First-principles data

formula; space group; system; expt.; method; result
PbTe; P63/mmc; temperature: 600, bands: hse06, doping: 20; -; r2SCAN's bands fitted to HSE06's (with spin-orbit coupling); bandgap of the input band structure (HSE06 with spin-orbit coupling, negative if the bands overlap) 0.02 eV
YbBe₂Si₂; C2/m; -; -; r2SCAN; magnetization M 0.00 μB/atom
BiAlTe3; P63mc; -; -; HSE06; computed Eg^dir 1.77 eV
InSnF₃; P2₁/c; -; -; r2SCAN; atomic volume 20.9 Å3/atom
L12 NbRu₃; -; -; -; derived from r2SCAN and from Eliashberg theory (on PBEsol's linear response); thermodynamic critical field Hc at 0 K 114 mT
downeyite (SeO₂); -; -; -; r2SCAN; magnetization M 0.00 μB/atom
Ca₃Au₅; P6̄2m; -; -; PBE; atomic volume 23.4 Å3/atom
Cs₂PoSeS; Imm2; -; -; r2SCAN, harmonic; "r2SCAN wavenumber of the lowest Γ-point optical phonon (negative when imaginary) 34 1/cm; r2SCAN maximum zone-center phonon frequency without the nonanalytic correction 221 1/cm; lowest phonon frequency at cell-doubling wave vectors from r2SCAN (negative values denote imaginary modes) 20 1/cm; wavenumber of the largest imaginary mode at the r²SCAN level (written as negative, 0 if absent) 0 1/cm; ω_max (r2SCAN) 242 1/cm; mode-averaged phonon frequency ω_avg from the r2SCAN meta-GGA 90 1/cm"
Na₃PO₄; P4̄2₁c; -; -; PET-MAD, harmonic, on a structure that the potential relaxed and DFT didn't; "lowest Γ-point optical phonon frequency from a machine-learned potential (negative if imaginary) -46 1/cm; highest Γ-point phonon frequency without LO-TO splitting (machine-learning potential) 1080 1/cm; lowest cell-doubling zone-boundary phonon frequency (MLIP, imaginary modes shown as negative) -43 1/cm; MLIP minimum phonon frequency ω_min (negative if imaginary, otherwise 0) -46 1/cm; highest phonon frequency from a machine-learned interatomic potential 1099 1/cm"
tetragonal GeO₂; -; -; band gap = 4.68 eV (rutile, 10 K, optical absorption); HSE06; computed E_gap 3.82 eV
Y₃Se₂I₂; R3̄m; -; -; r2SCAN+rVV10; atomic volume 28.9 Å3/atom
CaSb₂O₆; P6₃/mcm; -; -; r2SCAN; "conduction-band density of states effective mass 0.44 m₀; minimum directional electron effective mass 0.41 m₀; m*e along the heaviest axis 0.54 m₀; vertical energy gap from the conduction band edge to the next band up 1.06 eV; m*_DOS,h 4.27 m₀; mh* along the lightest direction 1.10 m₀"
PbTaSe₂; P6̄m2; -; -; r2SCAN; "bandwidth of hyperbolic dispersion 0.39 eV; C* (CIE L*C*h) 2; CIE L* 68; a* value -2; colour coordinate b* 1; minimum plasma frequency over polarization directions 2.58 eV"
ZrBr; R3̄m; -; -; r2SCAN+rVV10; "negative of the ratio of the real to the imaginary part of the permittivity at 633 nm 0.00; spectral reflectance at 633 nm 32 %"
KSrBiO₃; P3̄; -; -; r2SCAN; computed Eg^dir 3.68 eV
Na₅As₂H; R3m; -; -; r2SCAN with independent particles and r2SCAN's gap; "ε∞ (IPA) 6.48; difference in optical absorption threshold between polarizations 0.90 eV"